| compound | space group | case | functional | remark | volume [Å³ per atom] | observed |
|---|---|---|---|---|---|---|
| GaSnSbTe4 | R3m | - | r2SCAN+rVV10 | - | 30.3 | - |
| Ca3As2P | P-62m | +1.5% uniaxial strain along [0001] | DFT (r2SCAN) | - | 25.8 | - |
| TiLi2Cl6 | R-3 | - | rVV10 | - | 21.1 | - |
| Na2AsPS4 | P1 | - | PET-OMat-S (machine-learned potential) | - | 24.7 | - |
| NiAs-type BeSe | - | - | r2SCAN+D3(BJ) | - | 14.5 | - |
| Ti6As | P-31m | - | DFT (PBEsol) | - | 18.0 | - |
| FeB4 | Immm | - | MS-PBEl | - | 7.3 | FeB4 (Pnnm): volume = 7.28 Å³/atom (diffraction) |
| LaBiO2S | I4mm | - | DFT (PBEsol) | - | 18.1 | - |
| ZnCdMgS3 | P3m1 | -2.4% biaxial strain in the (0001) plane | MACE-MPA-0 (machine-learned potential) | - | 22.5 | - |
| InRh2Ti | Fm-3m | - | DFT (PBEsol) | - | 15.3 | - |
| ZrLiNO | Pmmn | - | SevenNet-l3i5 (machine-learned potential) | - | 11.2 | - |
| ZnHfN2 | R-3m | - | PET-OMat-S (machine-learned potential) | - | 14.0 | - |
| Bi2PS | R-3m | - | DFT (PBEsol) | - | 24.3 | - |
| Ga6AsP2Sb3 | C2/m | - | BEEF-vdW | - | 21.7 | - |
| 15R-SiC | R3m | +1.6% biaxial strain in the (11-20) plane | Tersoff (force field) | - | 10.4 | unstrained SiC (P3m1): volume = 10.35 Å³/atom (diffraction) |
| Pd2GeSb | Pmc21 | - | DFT (PBEsol) | - | 18.0 | - |
| CdLiFrTeSe | C222_1 | - | DFT (PBEsol) | - | 30.9 | - |
| SnAlAgSc | Pmmm | - | PET-OMat-S (machine-learned potential) | - | 19.8 | - |
| CuBiOS | P4/nmm | - | hybrid DFT (HSE06) | - | 16.0 | - |
| NbSiAs | P4/nmm | -2% biaxial strain in the (110) plane | HSE03 | - | 15.4 | unstrained NbSiAs (P4/nmm): volume = 16.04 Å³/atom (diffraction) |
| InCo3C | Pm-3m | - | r2SCAN+rVV10 | doubtful: a missing or small moment may come from starting with too little spin, or none | 10.8 | - |
| BiBaAsB2O7 | R3 | - | DFT (PBEsol) | - | 13.4 | - |
| TeO3 | R-3c | +3% uniaxial strain along [0001] | DFT (PBEsol) | - | 11.7 | unstrained TeO3 (R-3c): volume = 11.27 Å³/atom (diffraction) |
| ordered MgSe0.5Te0.5 | R3m | -1.2% biaxial strain in the (0001) plane | vdW-DF-cx | - | 30.2 | - |